First-principles data

Compound  Symmetry  System  Functional  Remark  Result  experiment
SnSiO$_4$(010) slab  Cmmm  13.0 Å thin film  PBE+D3(BJ)  doubtful: it includes the strain energy of another functional's geometry  E$_{surf}$ 1.48 J/m2  -
ScZrCu$_2$Si$_4$  P4mm  -  DFT (PBE)  -  cell volume per atom 15.6 Å³ per atom  -
LiCoF4  P21/c  (010) surface, 4.8 Å film  PBE+U  not the ground state  ionization energy 8.74 eV  -
CdZn$_3$O$_4$  P3m1  neutral zinc-on-cadmium antisite, 32-atom supercell  DFT (LDA)  -  mean outward displacement of first-shell atoms from the defect site -0.172 Å; largest displacement of a host atom 0.242 Å  -
Al  Fm-3m  -  DFT (PBE)  doubtful  average DOS within approximately ±0.4 eV of the Fermi level 0.421 states/eV per atom  -
BaNi$_2$As$_2$(001) slab  C2/m  3.9 Å thin film  DFT (r2SCAN)  doubtful: it includes the strain energy of another functional's geometry  E$_{surf}$ 0.69 J/m2  -
GeSi$_2$  I-4m2  neutral silicon-site vacancy (next to 4 Ge), 30-atom simulation cell, Si-rich chemical potentials  rev-vdW-DF2  doubtful: it includes the strain energy of another functional's geometry  energy of formation 2.84 eV  -
Pt$_3$SSe$_3$Te$_2$  P3m1  neutral selenium-on-tellurium antisite (site 2 of 2), 36-atom supercell  DFT (PBE)  -  average DOS within approximately ±0.4 eV of the Fermi level 0.293 states/eV per atom  -
Ga2AsCl  Pmn21  -  MACE-MPA-0 (machine-learned potential)  doubtful: it relaxed to a cell whose proportions differ from the given one's by over 8%  enthalpy of formation -0.37 eV atom⁻¹  -
β-InSe  -  nanosheet, 2-layer-thick film  r2SCAN+D3(BJ)-ATM+SOC  -  electron affinity χ 4.40 eV  InSe (layered, R3m): electron affinity 4.45 eV (few layers)
Ni6GaSi  P4/mmm  Pt substituting for Ni (next to 8 Ni and 4 Si), 4.17% Pt  RPBE  -  total spin moment m$_s$ of the cell 3.925 Bohr magnetons; largest on-site spin moment 0.190 Bohr magnetons  -
Sb$_2$TeSe  P3m1  -  PBE+D3(BJ)  -  a 4.192 Å; c-axis lattice parameter 22.81 Å  -
W2MoS3Se3  Cm  sheet, 2 layers  MACE-MPA-0+D3(BJ) (machine-learned potential)  -  energy of cleavage 0.53 J/m2  -
ZrBeSi  P6$_3$/mmc  neutral beryllium-on-silicon antisite, supercell size: 24 atoms, reference: pure elements  DFT (PBEsol)  -  energy of formation 1.53 eV  -
hcp Ru  P63/mmc  (0001) surface, 4.3 Å film  LDA (VWN)+SOC  -  theoretical bandgap 0.00 eV  bulk Ru (P63/mmc): band gap 0 eV (a metal, no gap)
HfPdBi(110) slab  I4mm  11.9 Å thin film  DFT (PBE)  -  work function φ 3.92 eV  -
WCrSi$_4$  C2/m  -  DFT (LDA)  -  average DOS within approximately ±0.2 eV of the Fermi level 0.131 states/eV per atom  -
Ag2NiSn  Pmn21  (100) surface, 6.8 Å film  DFT (r2SCAN)  -  average DOS within approximately ±0.2 eV of the Fermi level 0.543 states/eV per atom  -
Fe(111) slab  Fm-3m  13.8 Å thin film  DFT (PBEsol)  doubtful: the reference from which the result counts may be unsound  E$_{surf}$ 3.15 J/m2  Fe (phase not stated): mean surface energy 2 J/m² (solid, at elevated temperature)
Mg$_2$Zn$_3$O$_5$  Cm  -  DFT (PBEsol)  -  cell volume per atom 11.9 Å³ per atom  -
B31 MnP(001) slab  -  8.8 Å thin film  DFT (PBE)  -  E$_{surf}$ 1.96 J/m2  -
HfSnO4  Cmmm  (100) surface, 13.6 Å film  DFT (r2SCAN)  -  ionization energy 7.78 eV  -
monoclinic GaTe  C2/m  -  HSE06@PBE  -  theoretical bandgap 1.58 eV  band gap 1.8 eV (0 K)
Cu$_2$GeSe$_3$  Cc  neutral copper-on-germanium antisite, supercell size: 36 atoms, reference: pure elements  DFT (PBE)  -  energy of formation 0.28 eV  -
Bi4Sb2TeS8  -  sheet  HSE06@PBE  -  ionization energy 6.11 eV  -
YSc2Al2N5  R3m  neutral Sc vacancy (site 2 of 2), 40-atom cell  DFT (PBEsol)  doubtful: the moment doesn't fit the electron count, so bands are partly filled on this k-mesh  total spin moment m$_s$ of the cell 1.14 Bohr magnetons; largest on-site spin moment 0.106 Bohr magnetons  -
LaAlH6  R-3m  neutral La vacancy, 64-atom cell, from the pure elements  PET-OMat-S (machine-learned potential)  -  energy of formation 8.56 eV  -
Bi$_2$Sb$_2$As$_3$Br$_3$  Cm  nanosheet, 2-layer-thick film  DFT (LDA)  doubtful  work function φ 5.46 eV  -
Ru$_2$GeSi  P4/mmm  -  PET-OMat-S (machine-learned potential)  -  softest optical mode frequency at q = 0 (negative if unstable) 95.17 cm-1  -
WGeSi(100) slab  C2/m  8.0 Å thin film  DFT (PBEsol)  -  E$_{surf}$ 2.19 J/m2  -
AlBN$_2$  -  thin film exposing the (11-20) face, film thickness ~8 Å, {110}-oriented with respect to the parent cubic axes  DFT (r2SCAN)  -  ionization energy 5.19 eV  -
CsCl-type IrAl(110) slab  -  4.2 Å thin film  DFT (LDA)  -  work function φ 5.24 eV  -